Calculated properties

| formula | symmetry | case | method | result | expt. |
|---|---|---|---|---|---|
| hexagonal close-packed lutetium | - | biaxially strained by +2% in the (11-20) plane | DFT (PBEsol) | volume 28.3 Å³ per atom | unstrained Lu (P63/mmc): volume = 29.50 Å³/atom (diffraction) |
| Sc6Ga2N | Fm-3m | biaxially strained by -0.5% in the (001) plane | r2SCAN meta-GGA | density 4.184 g/cm³; mean distance to the nearest neighbour 2.364 Å; shortest distance from Ga to its first shell of neighbours 3.087 Å; longest distance from Ga to its first shell of neighbours 3.102 Å; strain normal to the (001) plane 0.441 % | - |
| Ba4Cu | Pm-3m | - | vdW-DF-C09 | volume 45.9 Å³ per atom | - |
| Mg2Y3Sn | P-3m1 | - | PET-OMAD-S (machine-learned potential) | lowest optical phonon at the zone centre (negative if imaginary) 77.10 cm⁻¹ | - |
| CdPb3Te4 | Pmm2 | - | HSE06 hybrid DFT | electron effective mass 0.23 electron masses | - |
| NbTiVSi6 | Fmm2 | - | PET-OMAD-S (machine-learned potential) | formation energy -0.51 eV per atom | - |
| Co2Pt8ZnCd | I4/mmm | at 15 GPa | MACE-MPA-0 (machine-learned potential) | volume 14.2 Å³ per atom | - |
| B2NP | P-4m2 | at 2 GPa | r2SCAN meta-GGA | change in volume -0.847 % | - |